First-principles data

HSE gives Al3 Pt1 Ti1 W1 (Amm2) a bulk modulus K of 174 GPa.
r²SCAN gives beta-aluminum titanate (+0.75% biaxial strain parallel to (100)) (remark: without LO-TO splitting) a highest optical phonon frequency at Γ of 883 cm-1.
HSE predicts that Cu1 Pd2 Sc1 (P4/mmm) has a calculated energy gap of 0.00 eV.
WC gives Bi1 Cl6 K2 Li1 (R3) an atomic volume of 27.7 A^3/atom.
r²SCAN gives L12 Mn3Ge (Pm-3m) (-2% biaxial strain in the (001) plane) a D(E) averaged from about 0.2 eV below to about 0.2 eV above E<sub>F</sub> of 0.614 states/eV per atom, a Fermi-surface average of v<sub>F</sub> of 2.609 10⁵ m/s, an electron spin polarization in an energy window around E<sub>F</sub> of -39.16 %, a largest on-site spin moment of 3.187 μB, a strain energy of 7.410 meV/atom and an average of the two in-plane principal stresses (tension taken as positive) of -4.262 GPa. Experiment gives unstrained Mn3Ge (Pm-3m) an ordered moment of 0.87 μB (powder, for Mn, saturation magnetisation per Mn).
optB88-vdW gives Au3 Sb1 Se1 Te3 (R3m) a wavenumber of the lowest-lying optical phonon at the Brillouin zone centre (negative if imaginary) of 26.84 cm-1.
PET-MAD-S 1.6 (machine-learned potential) gives Ge1 S4 Si1 (I-4) an arithmetic mean of the Voigt and Reuss shear moduli of 18.43 GPa, an E<sub>Hill</sub> of 45.17 GPa, an elastic stiffness coefficient c<sub>11</sub> of 50.58 GPa, an elastic stiffness coefficient c<sub>12</sub> of 1.60 GPa, an elastic stiffness coefficient c<sub>13</sub> of 26.50 GPa and an elastic stiffness coefficient c<sub>33</sub> of 48.30 GPa.
r²SCAN predicts that Al4 Ga1 In1 P6 (P3m1) (-1% biaxial strain parallel to (0001)) has a calculated direct band gap of 1.981 eV.
LDA gives As2 Te5 (C2/m) an atomic volume of 29.2 A^3/atom.
SevenNet-0 (machine-learned potential) predicts that Ag1 Au1 In2 (Pm) has an E<sub>form</sub> of -0.12 eV per atom.
revPBE0+SOC gives Pt2 Rb4 S2 Se1 Te1 (Cm) an atomic volume of 30.7 A^3/atom.
r²SCAN+D3(BJ) predicts that NaAgO2 (C2/c) has an atomic volume of 14.4 A^3/atom.